Computed values

We ran HSE06 on CsC₂N₃ (Imm2) and found that its calculated band gap is 5.3 eV.
We ran HSEsol on K2NiF4-type Rb2ZnF4 (I4/mmm) and found that its calculated band gap is 6.7 eV.
We ran DD-r2SCANH with spin-orbit coupling on LuBiWO₆ (Cc) and found that its calculated band gap is 4.5 eV.
When Ag₂WS₄ (I4̄2m) is calculated with HSEsol, the calculated band gap is 2.1 eV.
We ran HSEsol on BeB₂S₄ (I4̄2m) and found that its calculated band gap is 2.5 eV.
We ran r2SCAN+rVV10 on Rb₂AgInBr₆ (P2₁/c) and found that its calculated band gap is 1.4 eV.
When LaRh4Be4 (P42/n) is calculated with r²SCAN, the calculated band gap is 0.0 eV.
When GdPd5PtBi (P4/mmm) is calculated with r²SCAN, the calculated band gap is 0.0 eV.
We ran r²SCAN on AgTaS₃ (Cmcm) and found that its calculated band gap is 0.0 eV.
When Pb3HgBr6 (P21/m) is calculated with r2SCAN+rVV10, the calculated band gap is 2.6 eV.
When Li₃TaO₄ (P6₃mc) is calculated with DD-r2SCANH with spin-orbit coupling, the calculated band gap is 8.9 eV. When Li3TaO4 (alloy, Fm-3m) is measured, the band gap is 4.65 eV.
We ran HSE06 on Li2CaMgN2 (I-42d) and found that its calculated band gap is 3.3 eV.